Simulation summary

brookite (TiO2); DFT-LDA; calculated smallest direct gap: 2.280 eV [experimental value: band gap = 3.0 eV (brookite)]
Mg2ZnO3 (Immm), under +1.2% shear between [010] and [100]; LMBJ; calculated smallest direct gap: 5.637 eV
Al2B3N5 (I-4m2), under 4 GPa; HSE; calculated smallest direct gap: 4.632 eV
BSi2As (I-42d); revM11; calculated smallest direct gap: 4.579 eV
zinc-blende BeS (F-43m), biaxially strained by +2% in the (111) plane; HSE; calculated smallest direct gap: 6.464 eV
K2SrMgP2 (P-4m2); HSEsol; calculated smallest direct gap: 2.011 eV
Pb4SnS3Se2 (Imm2); HSE; calculated smallest direct gap: 0.538 eV
GaAl2N3 (Immm), biaxially strained by -1.5% in the (010) plane; HSE; calculated smallest direct gap: 4.644 eV [experimental value: GaAl2N3 (alloy, P63mc): band gap = 4.87 eV (film, optical transmittance and reflectance)]
GaAlAs2 (P3m1), +0.5% biaxial strain in the (0001) plane; SCAN; calculated smallest direct gap: 1.014 eV
Ga4AlAs3N2 (C2); HISS; calculated smallest direct gap: 2.057 eV
Rb2TlI3 (Immm), ε_biax = +1.5% in the (001) plane, all other strains zero; HSE; calculated smallest direct gap: 4.236 eV; energy relative to the unstrained cell: 1.687 meV/atom; mean in-plane stress, positive in tension: 0.352 GPa
B3N2P (Imm2); GW (G0W0@HSE06); calculated smallest direct gap: 1.950 eV
B2NP (Pmc21), biaxially strained by +3.6% in the (001) plane; TASK; calculated smallest direct gap: 1.257 eV
SnSi3 (R3m), biaxially strained by +0.8% in the (0001) plane; r²SCAN; calculated smallest direct gap: 0.558 eV
InAlPSb (Pmm2), same cell size and shape as InGaPSb; WC; calculated smallest direct gap: 0.226 eV
Ga2Al3N5 (R3m), under 4 GPa; HSE; calculated smallest direct gap: 4.351 eV [experimental value: Al0.6Ga0.4N (alloy, wurtzite, P63mc): band gap = 4.72 eV (film, 295 K, optical transmission)]